Simulation summary

At the DFT (PBEsol) level, LiCo6Ge6 (P6/mmm) shows a cell volume per atom of 12.5 Å³/atom. When it is measured, the volume is 13.12 Å³/atom (diffraction).

According to DFT (PBEsol), Nb$_4$Mn$_4$Ru$_4$Al$_3$Ga (P$\bar{4}$3m, no. 215) has a magnetization M of 0.23 μ_B/atom.

At the DFT (PBEsol) level, a neutral missing Ag atom (site 1 of 5) in intermetallic Ag$_5$In$_3$ (P3m1, no. 156) (32-atom cell, Ag-rich) shows a defect formation enthalpy ΔH$_f$ of 0.65 eV.

According to r2SCAN meta-GGA, a (110)-oriented intermetallic VW$_3$Cr$_4$ surface (P4/mmm, no. 123) (6.3 Å film) has a density of states N(E) averaged over approximately E$_F$ ± 0.2 eV of 1.103 states/eV per atom.

According to r2SCAN meta-GGA, Sn-site Nb in LiNbO3-type ZnSnO$_3$ (12.5% Nb) has an a of 5.283 angstrom, a lattice parameter c of 14.08 angstrom, an average distance from the dopant site to its 6 nearest neighbors of 2.017 angstrom and a relative change in volume per atom of 0.949 %.

At the HSE06 hybrid DFT level, a (101) slab of Nb$_5$S$_4$ (niobium sulfide) (I4/m, no. 87) (12.5 Å film) shows a density of states N(E) averaged over approximately E$_F$ ± 0.2 eV of 0.376 states/eV per atom.

According to DFT-LDA, the (11-20) surface of CdCN2 (R-3m) (8.8 Å film) has an electron affinity χ of 3.23 eV.

At the r2SCAN+SOC level, a (100)-oriented intermetallic PdAu$_4$Ag$_3$ surface (I4/mmm, no. 139) (8.1 Å film) (remark: doubtful: it includes the strain energy of another functional's geometry) shows a surface energy per unit area of 1.16 J/m2.

According to PET-OMat-S (machine-learned potential), a (10$\bar{1}$1) slab of CaPt$_6$B$_2$ (calcium platinum boride) (P6/mmm, no. 191) (3.6 Å film) has a surface energy per unit area of 1.48 J/m2.

At the DFT-LDA level, a (101) slab of BaZnTiSe$_4$ (barium zinc titanium selenide) (P4/nbm, no. 125) (9.6 Å film) shows an ionization potential (IP) of 5.27 eV.

According to r2SCAN+SOC, Pd2InGa (P63/mmc) has a density of states N(E) averaged over approximately E$_F$ ± 0.2 eV of 0.263 states/eV per atom.

According to r2SCAN meta-GGA, Cu-site Rh in roquesite (CuInS$_2$) (1 in 8) has a total spin moment per cell of 2.074 Bohr magnetons and a largest single-site spin moment (m$_{max}$) of 1.243 Bohr magnetons.

At the SevenNet-l3i5 (machine-learned potential) level, intermetallic Hf$_4$Ti$_2$OsRu (P4/mmm, no. 123) shows a formation energy referenced to the P4/mmm phases of Hf$_2$TiRu and Hf$_2$TiOs of -1.825 meV/atom.

According to r2SCAN+SOC, Y substituting for La (next to 1 Bi, 3 Sb and 2 Te) in La6BiSb3Te2 (P-1) (1 in 18) (remark: doubtful: it includes the strain energy of another functional's geometry) has a substitution energy E$_{sub}$ of 0.48 eV.

According to r2SCAN meta-GGA, HMnNiO3 (Cmc21) has a largest single-site spin moment (m$_{max}$) of 3.375 Bohr magnetons.

According to r2SCAN meta-GGA, a (001) slab of CaAs$_2$ (calcium arsenide) (Pnma, no. 62) (20.7 Å film) has a surface energy per unit area of 0.74 J/m2.

According to DFT (PBEsol), a neutral C interstitial in Y8Si3Te4Se (R-3m) (32-atom cell) has a density of states N(E) averaged over approximately E$_F$ ± 0.4 eV of 0.304 states/eV per atom.

At the DFT-LDA level, a two-dimensional (2D) nanosheet of Bi$_3$InSb$_2$Te$_9$ (remark: doubtful) shows an electron affinity χ of 4.79 eV.

According to DFT (PBEsol), Fe-site Cr in intermetallic FeCo$_2$Ga (Fm$\bar{3}$m, no. 225) (12.5% Cr) has an a of 5.638 angstrom, an average distance from the dopant site to its 8 nearest neighbors of 2.452 angstrom and a relative change in volume per atom of 0.064 %.

At the DFT (PBEsol) level, Cs$_2$PtHgBr$_6$ (cesium platinum mercury bromide) (I4/mmm, no. 139) shows a cell volume per atom of 33.2 Å³/atom.

At the r2SCAN meta-GGA level, a neutral missing Al atom in intermetallic Ca$_2$Rh$_3$Al (R$\bar{3}$m, no. 166) (24-atom cell, from the pure elements) shows a defect formation enthalpy ΔH$_f$ of 3.21 eV.

According to HSE06 hybrid DFT, a neutral missing Mn atom in intermetallic Zr$_2$MnZn (P4/mmm, no. 123) (32-atom cell) has a density of states N(E) averaged over approximately E$_F$ ± 0.4 eV of 0.558 states/eV per atom.

At the HISS level, Cu$_2$AgSn$_3$Sb$_3$ (copper silver tin antimonide) (R3, no. 146) shows a density of states N(E) averaged over approximately E$_F$ ± 0.4 eV of 0.359 states/eV per atom.

At the DFT (PBEsol) level, Au$_3$O$_4$ (gold oxide) (P2$_1$/c, no. 14) shows a cell volume per atom of 13.8 Å³/atom.

According to HSE06 hybrid DFT, Hf substituting for Mo (next to 4 Mo and 12 Ru) in Ti3Mo3Ru7 (R3m) (1 in 12) has a density of states N(E) averaged over approximately E$_F$ ± 0.4 eV of 0.802 states/eV per atom.

According to DFT-LDA, a (110)-oriented rutile TiO$_2$ surface (P4$_2$/mnm, no. 136) (13.0 Å film) (remark: doubtful: it includes the strain energy of another functional's geometry) has a surface energy per unit area of 0.78 J/m2. Experiment gives TiO2 (rutile, P42/mnm) a mean surface energy of 2.2 J/m² (anhydrous surface).

At the PET-OMAD-S (machine-learned potential) level, a (11$\bar{2}$0) slab of WAlN$_2$ (tungsten aluminum nitride) (P3m1, no. 156) (7.5 Å film) shows a surface energy per unit area of 1.77 J/m2.

According to HSE06 hybrid DFT, Mg$_4$MnCd$_3$S$_4$Te$_4$ (Cm, no. 8) has a cell volume per atom of 28.5 Å³/atom.

According to HSE06 hybrid DFT, Cu2Ga2Te3S (C2) has a calculated bandgap of 1.43 eV.

According to SevenNet-l3i5 (machine-learned potential), intermetallic Sc$_6$ZnBi$_2$ (P$\bar{6}$2m, no. 189) has a K$_0$ of 59 GPa.

According to HSE06 hybrid DFT, a (110)-oriented intermetallic Y$_3$ZnGa$_2$ surface (P4/mmm, no. 123) (7.4 Å film) has a calculated bandgap of 0.00 eV.

According to HSE06 hybrid DFT, Zn-site Bi in Zn$_2$SiO$_4$ (I$\bar{4}$2d, no. 122) (1 in 8) (remark: doubtful: it includes the strain energy of another functional's geometry) has a substitution energy E$_{sub}$ of 4.18 eV.